Simulation summary

1. orthorhombic titanium monosilicide in Cmmm, orthorhombic, +3% isotropic strain within the (100) plane: vdW-DF2 V/N 16.2 Å³ per atom
2. tetragonal cobalt nickel silicide CoNiSi$_{4}$ in P4/mmm, tetragonal, -3.6% isotropic strain within the (001) plane: MACE-MPA-0 (machine-learned potential) V/N 12.8 Å³ per atom
3. hexagonal ytterbium carbide YbC$_{6}$ in P6$_{3}$/mmc, hexagonal: r2SCAN V/N 10.2 Å³ per atom
4. rhombohedral Pd-Au-Ag-Cd compound PdAuAgCd in R-3m, rhombohedral, at a pressure of 5 GPa: PET-OMAD-S (machine-learned potential) V/N 16.1 Å³ per atom
5. monoclinic sodium bismuth oxide NaBiO$_{2}$ in C2/c, monoclinic: r2SCAN V/N 15.5 Å³ per atom [lab value: volume = 15.60 Å³/atom (diffraction)]
6. monoclinic ReMoC$_{2}$Te$_{2}$ in P2/m, monoclinic: LDA V/N 17.0 Å³ per atom
7. cubic Ce-Mg compound CeMg in Pm-3m, cubic: PBE V/N 29.6 Å³ per atom [lab value: volume = 29.61 Å³/atom (diffraction)]
8. Ru2PtAgAl in I4mm: WC V/N 14.5 Å³ per atom
9. CSi3 in P3m1: r2SCAN V/N 14.8 Å³ per atom
10. orthorhombic hafnium tantalum silicide HfTa$_{3}$Si$_{4}$ in Pmma, orthorhombic: LDA V/N 15.6 Å³ per atom
11. Al3AsSb2 in P3m1: PBEsol V/N 27.0 Å³ per atom
12. rock-salt TiN in Fm-3m, +2% uniaxial strain along [001]: PBE+D3(BJ)-ATM V/N 9.5 Å³ per atom [lab value: unstrained TiN (Fm-3m): volume = 9.49 Å³/atom (diffraction)]
13. cubic Zr$_{3}$PbO$_{4}$F$_{6}$ in Fm-3m, cubic, at a pressure of 8 GPa: PBEsol V/N 11.1 Å³ per atom
14. monoclinic europium nickel germanide EuNi$_{8}$Ge$_{3}$ in C2/c, monoclinic: PBE+U V/N 13.3 Å³ per atom
15. tetragonal Ni-Cu-Al compound Ni$_{3}$Cu$_{3}$Al$_{2}$ in P-4m2, tetragonal: PET-OMat-S (machine-learned potential) V/N 11.7 Å³ per atom
16. hexagonal Ru-Al compound Ru$_{3}$Al$_{2}$ in P-6m2, hexagonal: PET-OMat-S (machine-learned potential) V/N 15.7 Å³ per atom